{"formula": "hexagonal Fe2Yb", "sg": "#194", "xc": "r2SCAN", "largest sphere-integrated spin magnetic moment [Bohr magnetons]": 2.76, "energy of the most stable non-altermagnetic spin configuration with respect to the most stable altermagnetic one [meV per magnetic atom]": -128}
{"formula": "orthorhombic CrMo2", "sg": "#63", "xc": "r2SCAN", "largest sphere-integrated spin magnetic moment [Bohr magnetons]": 1.24}
{"formula": "triclinic Na2ZnU2(C2O4)6·4H2O", "sg": "#2", "xc": "r²SCAN+U", "largest sphere-integrated spin magnetic moment [Bohr magnetons]": 1.75}
{"formula": "orthorhombic ZnFeO5As", "sg": "#19", "xc": "r²SCAN+U", "largest sphere-integrated spin magnetic moment [Bohr magnetons]": 3.88, "mean spin splitting ⟨ΔE_s⟩ of the filled bands (topmost 1 eV) [eV]": 0.009, "average spin splitting within 1 eV above the conduction band minimum [eV]": 0.004, "energy of the most stable non-altermagnetic spin configuration with respect to the most stable altermagnetic one [meV per magnetic atom]": 6.1}
{"formula": "triclinic FeAgBrCl3", "sg": "#1", "xc": "r²SCAN+U+rVV10", "largest sphere-integrated spin magnetic moment [Bohr magnetons]": 3.86}
{"formula": "hexagonal RhVAs", "sg": "#189", "xc": "r2SCAN", "largest sphere-integrated spin magnetic moment [Bohr magnetons]": 2.00}
{"formula": "infinite-layer FeSrO2", "measured": "ordered moment = 3.6 μB (for Fe, 10 K, neutron powder diffraction)", "xc": "r²SCAN+U", "largest sphere-integrated spin magnetic moment [Bohr magnetons]": 3.38}
{"formula": "trigonal MnCaTeO6", "sg": "#163", "xc": "r²SCAN+U", "largest sphere-integrated spin magnetic moment [Bohr magnetons]": 2.61}